formula & space group & case & theory & remark & result & measured \\
\hline
RbTlCdSe$_{2}$ & C2/m, #12 & - & r²SCAN & doubtful: it includes the strain energy of another functional's geometry & ΔH$_{f}$ -0.87 eV per atom & - \\
AsS2 & C2 & sheet, 3 layers & HSE06+D3 & - & electron affinity 3.31 eV & - \\
In$_{7}$Sn$_{2}$ & P$\bar{3}$1m, #162 & neutral v$_{\mathrm{In}}$ (next to 6 In and 6 Sn), 27-atom cell & HSE & - & D(E) averaged from about 0.4 eV below to about 0.4 eV above E$_{F}$ 0.434 states/eV per atom & - \\
La$_{9}$AlSn$_{2}$ & P4/mmm, #123 & neutral Al$_{\mathrm{La}}$ (site 1 of 4), 24-atom cell & r²SCAN & - & mean radial displacement of the defect's first coordination shell (positive outward) -0.169 Å; largest displacement of a host atom 0.253 Å & - \\
La5Pd2Al & Fmmm & Zn substituting for Al, 1 in 4 & r²SCAN & - & D(E) averaged from about 0.4 eV below to about 0.4 eV above E$_{F}$ 1.071 states/eV per atom & - \\
Pd$_{3}$Au$_{2}$Al & C2/m, #12 & neutral v$_{\mathrm{Al}}$, 36-atom cell & GGA-PBEsol & - & D(E) averaged from about 0.4 eV below to about 0.4 eV above E$_{F}$ 0.345 states/eV per atom & - \\
Nb$_{3}$WS$_{8}$ & Cm, #8 & - & DFT-LDA & - & D(E) averaged from about 0.4 eV below to about 0.4 eV above E$_{F}$ 0.567 states/eV per atom & - \\
Zn3Ta2O8 & C2/c & Br substituting for O (site 3 of 4), 1 in 16 & GGA-PBEsol & - & calculated widest band gap in the vicinity of the Fermi level 3.234 eV; calculated energy gap between occupied and unoccupied states 0.000 eV & undoped Zn3Ta2O8 (C2/c): band gap = 4.5 eV (powder, UV-Vis diffuse reflectance) \\
IrPdPtAgO$_{6}$ & R3, #146 & - & r²SCAN & - & D(E) averaged from about 0.4 eV below to about 0.4 eV above E$_{F}$ 0.584 states/eV per atom; VRH shear modulus G 29.65 GPa; VRH-averaged elastic modulus E 84.35 GPa; stiffness matrix element C11 257.9 GPa; stiffness matrix element C12 191.5 GPa; stiffness matrix element C13 151.5 GPa & - \\
NdCoSb$_{2}$ & P4/nmm, #129 & (1 0 0) surface, 4.3 Å film & GGA-PBEsol & - & calculated band-gap energy 0.00 eV & - \\
FePt$_{5}$ & P$\bar{6}$2m, #189 & Mn$_{\mathrm{Fe}}$, 1 in 6 & GGA-PBEsol & - & D(E) averaged from about 0.4 eV below to about 0.4 eV above E$_{F}$ 1.128 states/eV per atom; spin polarization near the Fermi level 0.17 %; M$_{tot}$ per cell 28.61 μB; maximum local spin moment 3.684 μB & - \\
CsO$_{3}$Br & R3m, #160 & (11$\bar{2}$0) surface, 12.9 Å film & MS1 & - & electron affinity 1.53 eV & - \\
Ta4N5 & I4/m & - & r²SCAN & - & V/N 11.2 Å³/atom & - \\
Ta$_{5}$Ru$_{3}$ & P4/mmm, #123 & - & MACE-MPA-0 (machine-learned potential) & - & lowest zone-center optical phonon frequency (negative if imaginary) 54.84 cm-1 & - \\
Hf$_{3}$TiS$_{4}$Se$_{4}$ & Pm, #6 & - & rev-vdW-DF2 & doubtful: it includes the strain energy of another functional's geometry & ΔH$_{f}$ -1.46 eV per atom & - \\
TaWSi$_{4}$ & C2/m, #12 & Sb$_{\mathrm{Si}}$ (next to 5 Si, 4 Ta and 1 W), 1 in 24 & TM & doubtful: it includes the strain energy of another functional's geometry & substitution energy 1.66 eV & - \\
SnSe$_{3}$ & P2$_{1}$/m, #11 & (1 0 0) surface, 11.1 Å film & HSE & doubtful: it includes the strain energy of another functional's geometry & surface energy 0.05 J/m^2 & - \\
orthorhombic SrCuCo2F8 & No. 65 & (010) face, 7.2 Å thick layer & r²SCAN & - & mean nearest-neighbour (NN) spacing 2.030 Å; slab thickness between the outermost nuclei 6.268 Å; separation of the closest pair of atoms 1.960 Å & - \\
HfZr$_{4}$SSe$_{9}$ & Cm, #8 & - & HSE06+D3(BJ) & doubtful: it includes the strain energy of another functional's geometry & excess enthalpy over a mechanical mixture of Cm Hf$_{5}$SSe$_{9}$ and Cm Zr$_{5}$SSe$_{9}$ -0.774 meV per atom & - \\
Hf$_{6}$ZnGa$_{2}$ & P$\bar{6}$2m, #189 & neutral Ga$_{\mathrm{Hf}}$ (4-fold site), 27-atom cell & r²SCAN & - & mean radial displacement of the defect's first coordination shell (positive outward) -0.063 Å; largest displacement of a host atom 0.178 Å & - \\
rock salt SnSe & Fm$\bar{3}$m, #225 & Co$_{\mathrm{Sn}}$, 6.25% Co & AK13 & doubtful: the moment doesn't fit the electron count, so bands are partly filled on this k-mesh & calculated energy gap between occupied and unoccupied states 0.000 eV & - \\
NaYO$_{2}$ & C2/c, #15 & neutral v$_{\mathrm{O}}$ (6-fold site), 32-atom cell, from the pure elements & GGA-PBEsol & - & E$_{form}$ 6.66 eV & - \\
LaPtAuSi$_{2}$ & P4/nmm, #129 & - & r²SCAN & - & ΔH$_{f}$ -1.00 eV per atom & - \\
TaSiTe & P4/nmm, #129 & neutral v$_{\mathrm{Si}}$, 24-atom cell, from the pure elements & r²SCAN & doubtful: it includes the strain energy of another functional's geometry & E$_{form}$ 2.75 eV & - \\